Computed values

1. MgPoO3 in No. 173: HSE06 hybrid DFT calculated band gap 4.79 eV
2. Zr2Cu6Be11 in R3m: r2SCAN meta-GGA calculated band gap 0.00 eV
3. AgAuS in Fddd: HSE06 hybrid DFT calculated band gap 0.79 eV
4. LuTaO4 in No. 13: HSE06 hybrid DFT calculated band gap 6.03 eV
5. KLiMnO3 in No. 12: r2SCAN+U calculated band gap 2.57 eV
6. Lu3InO6 in No. 36: r2SCAN meta-GGA calculated band gap 2.54 eV
7. TeO2 in No. 4: r2SCAN meta-GGA calculated band gap 3.93 eV [expt.: TeO2 (amorphous): optical gap 3.79 eV (UV optical absorption)]
8. V2O5 in C2/m: DD-r2SCANH calculated band gap 4.18 eV [expt.: V2O5 (orthorhombic, Pmmn): optical gap 2.2 eV (single crystal, optical absorption edge)]
9. HSi3O5F in Ama2: HSE06 hybrid DFT calculated band gap 7.96 eV
10. K2InCl4F in No. 123: HSE06 hybrid DFT calculated band gap 4.86 eV
11. stibnite (Sb2S3): HSE06 hybrid DFT calculated band gap 1.84 eV [expt.: band gap 1.7 eV (0 K)]
12. NaMgI3 in No. 12: HSE06 hybrid DFT calculated band gap 4.30 eV
13. Ba2LuF7 in P-1: DD-r2SCANH with spin-orbit coupling calculated band gap 11.89 eV
14. kesterite Cu2ZnGeS4 in No. 82: HSE06 hybrid DFT calculated band gap 1.88 eV [expt.: band gap 2.25 eV (single crystal, spectroscopic ellipsometry at room temperature)]
15. BiNiO(AsO4) in No. 2: r2SCAN+U calculated band gap 3.62 eV
16. CaHBr in P4/nmm: HSE06 hybrid DFT calculated band gap 5.19 eV
17. BaCaN2H2 in No. 140: HSE06 hybrid DFT calculated band gap 3.00 eV
18. K2MoTeF5 in No. 2: r2SCAN+U calculated band gap 0.50 eV
19. La2TaSbO8 in No. 8: HSE06 hybrid DFT calculated band gap 4.97 eV
20. Bi4O5Se in P2/c: r2SCAN+rVV10 calculated band gap 1.13 eV
21. Li3Cu2O4 in No. 12: r2SCANh calculated band gap 1.31 eV
22. FeNiSn in No. 216: r2SCAN meta-GGA calculated band gap 0.00 eV
23. LuIr2B2 in P4/nmm, no spin: r2SCAN meta-GGA calculated band gap 0.00 eV
24. Sr4O(PO4)2 in No. 121: r2SCAN meta-GGA calculated band gap 3.97 eV
25. K2BeZnP2 in No. 187: HSE06 hybrid DFT calculated band gap 1.37 eV
26. double perovskite Sr2InTaO6: HSE06 hybrid DFT calculated band gap 5.88 eV [expt.: band gap 3.84 eV (powder, diffuse reflectance)]
27. MnTcF6 in No. 102: r2SCAN meta-GGA calculated band gap 2.08 eV
28. Li4SrN2 in R-3m: HSE06 hybrid DFT calculated band gap 2.35 eV
29. NaCuCdI4 in No. 82: HSE06 hybrid DFT calculated band gap 2.94 eV
30. calcite CaCO3 in R-3c: an optimally tuned hybrid calculated band gap 9.28 eV
31. GaP in P6422: HSE06 hybrid DFT calculated band gap 0.95 eV [expt.: GaP (F-43m): band gap 2.3 eV (p-type)]
32. Ba2LaBiO6 in No. 225: HSE06 hybrid DFT calculated band gap 3.81 eV [expt.: Ba2LaBiO6 (phase not stated): optical gap 1.77 eV (powder, diffuse reflectance)]